Simulation summary

According to PBEsol, Bi3SbO2Se4 (Cm) has a mean atomic volume of 23.9 A^3/atom.
According to PBEsol, SrMgZn2 (R-3m) has a mean atomic volume of 24.6 A^3/atom.
At the EAM (force field) level, PtAl5 (P-3m1) (remark: doubtful: it relaxed to a cell whose proportions differ from the given one's by over 8%) shows a mean atomic volume of 15.9 A^3/atom.
At the r2SCAN level, Sn5Ge2Si3 (R3m) (at 3 GPa) shows a mean atomic volume of 26.6 A^3/atom.
At the PBEsol level, Si3GeN4O2 (P1) shows a mean atomic volume of 11.8 A^3/atom.
According to vdW-DF-C09, KCaI3 (Cmcm) has a mean atomic volume of 38.2 A^3/atom.
At the r2SCAN level, B1 zirconium carbide shows a mean atomic volume of 13.1 A^3/atom. As measured, ZrC (Fm-3m) has a volume of 12.98 Å³/atom (298 K, diffraction).
According to PBEsol, PtZn3 (P4/mmm) has a mean atomic volume of 14.2 A^3/atom.
At the r2SCAN level, LaGaSe2 (R-3m) shows a mean atomic volume of 29.7 A^3/atom.
According to PBEsol, SrAgAuGe2 (I-4m2) has a mean atomic volume of 20.8 A^3/atom.
According to HSE06, AuInTe2 (P1) (+0.8% biaxial strain in the (001) plane) has a mean atomic volume of 33.7 A^3/atom.
According to LDA, Zr2PtS2Se4 (P3m1) has a mean atomic volume of 21.4 A^3/atom.